How well do first-principles methods describe Li2Ti6O13 (C2/m)?

### Volume
| source | value | notes |
|---|---|---|
| r²SCANh | 12.28 Å³/atom | calculated |
| r²SCAN | 12.39 Å³/atom | calculated |
| r²SCAN+rVV10 | 12.31 Å³/atom | calculated |
| the RPA on the volume (on PBEsol's orbitals) | 12.48 Å³/atom | calculated |
| HSE06 | 12.27 Å³/atom | calculated |
| lab | 12.32 Å³/atom | diffraction |

### Band gap
| source | value | notes |
|---|---|---|
| HSE06 | 4.63 eV | calculated |
| TASK | 3.82 eV | calculated |
| an optimally tuned hybrid | 4.99 eV | calculated |
| r²SCAN+rVV10 | 3.45 eV | calculated |
| r²SCAN | 3.43 eV | calculated |
| r²SCANh | 4.35 eV | calculated |
| lab | 3.52 eV | powder |